First-principles data

At the DFT-PBE level, NiZnSe2 (space group R-3m) (-1.6% biaxial epitaxial strain on (0001), i.e. {111} referred to the cubic parent cell) shows an average DOS within approximately ±0.4 eV of the Fermi level of 0.606 states/eV per atom. At the DFT-HSE06 level, a sheet of W3SeS5 (remark: doubtful) shows an ionisation energy of 6.13 eV. According to DFT-PBE, InPb4Te5(110) surface (space group I4/mmm) (6.4 Å thin film) (remark: doubtful: it includes the strain energy of another functional's geometry) has a surface energy per unit area of 0.12 J/m². At the PET-OMAD-S (machine-learned potential) level, Zr8C7N (space group Fm-3m) shows a mean atomic volume of 12.6 Å³/atom. At the DFT-PBE level, ordered Hf0.5Zr0.5Si2 (space group F222) shows a lattice constant a of 5.081 Å, a lattice parameter b of 8.662 Å, a unit-cell edge length c of 8.955 Å, a density ρ of 6.439 g cm⁻³, a mean distance to the closest neighbouring atom of 2.652 Å and a mean separation ⟨d⟩ between zirconium and its 14 closest neighbors of 2.981 Å. At the PBE+D3(BJ) level, Se_S× in HfTiS2Se2 (space group P-3m1) (24-site supercell, all Δμ = 0 relative to the elemental phases) shows a formation energy of 0.36 eV. At the DFT-PBE level, beta-Ga2Se3 shows a lattice constant a of 6.817 Å, a lattice parameter b of 12.00 Å and a unit-cell edge length c of 6.778 Å. Measurements on Ga2Se3 (Cc) find a = 6.66 Å (diffraction structure determination, on the paper's own axes). At the vdW-DF-cx level, TiO2 (space group P6_222) shows a mean atomic volume of 19.4 Å³/atom. In the lab, TiO2 (P42/mnm) shows a volume of 10.41 Å³/atom (diffraction). According to revPBE, V_Ni× in RuNiGe4 (space group R-3m) (24-site supercell, all Δμ = 0 relative to the elemental phases) (remark: doubtful: it includes the strain energy of another functional's geometry) has a formation energy of 1.33 eV. At the DFT-PBE level, the (11-20) surface of PtNi2Si6 (space group P-3m1) (3.9 Å film) shows a surface energy per unit area of 1.12 J/m². According to DFT-PBE, ordered Mg0.25Zn0.75O (space group Pm-3m) has an arithmetic mean of the Voigt and Reuss shear moduli of 74.26 GPa, an E_VRH of 193.4 GPa, a ΔH_mix relative to MgO (Fm-3m) and ZnO (Fm-3m) of -4.057 meV per atom, a Hill-averaged Poisson ratio of 0.302, a polycrystalline P-wave velocity of 6.680 km/s and a transverse sound velocity vt of the polycrystalline aggregate of 3.558 km/s. According to DFT-PBEsol, Ag2In2Te3Se (space group Fmm2) has a transverse sound velocity vt of the polycrystalline aggregate of 1.527 km/s and a Debye temperature from elastic constants of 162.2 K. According to DFT (LDA), TaTi3 (space group Fm-3m) (remark: doubtful: it includes the strain energy of another functional's geometry) has a ΔE_mix vs. Im-3m Ta and Im-3m Ti of 9.033 meV per atom. At the PET-OMat-S (machine-learned potential) level, a neutral Ga-on-P antisite in Ga4N3P (space group P3m1) (32-atom cell, from the pure elements) shows a formation energy of 1.08 eV. At the DFT-PBE level, NiFe(11-20) surface (space group P-6m2) (8.6 Å thin film) shows an E_vac − EF of 3.80 eV. At the DFT-PBEsol level, Nb2AlC MAX phase(10-10) surface (space group P6_3/mmc) (8.0 Å thin film) shows a surface energy per unit area of 3.07 J/m². According to PET-OMat-S (machine-learned potential), the (100) surface of CoNiB2 (space group Pmn21) (8.9 Å film) has a surface energy per unit area of 2.70 J/m². According to PBE+D3(BJ), a nanosheet of ZrMo2O8 (space group P-3m1) (2-layer) has an ionisation energy of 8.82 eV. According to PET-MAD-S 1.6 (machine-learned potential), LiZnP (space group F-43m) has a polycrystalline P-wave velocity of 6.178 km/s, a transverse sound velocity vt of the polycrystalline aggregate of 3.881 km/s and a Debye temperature from elastic constants of 510.1 K. At the DFT-PBE level, ZrTiFe2H2 (space group Amm2) shows a lattice constant a of 4.194 Å, a lattice parameter b of 2.995 Å, a unit-cell edge length c of 10.03 Å, a density ρ of 6.663 g cm⁻³, a mean distance to the closest neighbouring atom of 1.875 Å and a separation of the closest pair of atoms of 1.730 Å. At the DFT-PBEsol level, CdHgZnTe3 (space group P3m1) shows a lattice constant a of 4.489 Å, a unit-cell edge length c of 11.01 Å, a density ρ of 6.582 g cm⁻³, a mean distance to the closest neighbouring atom of 2.715 Å and a separation of the closest pair of atoms of 2.621 Å. At the DFT-r2SCAN level, the (001) surface of rock-salt AgCl (space group Fm-3m) (16.8 Å film) shows a calculated lowest direct band-gap energy E_dir of 2.669 eV. When bulk AgCl (Fm-3m) is measured, the smallest direct gap is 5.1 eV (roughly, at an unstated temperature, from the absorption edge). At the PET-MAD-S 1.6 (machine-learned potential) level, La2PdPt3Ga3Al3 (space group P3m1) shows a ΔHf of -0.97 eV/atom. According to DFT-PBE, ZrMoP (space group P-62m) (remark: doubtful) has an average DOS within approximately ±0.2 eV of the Fermi level of 0.389 states/eV per atom.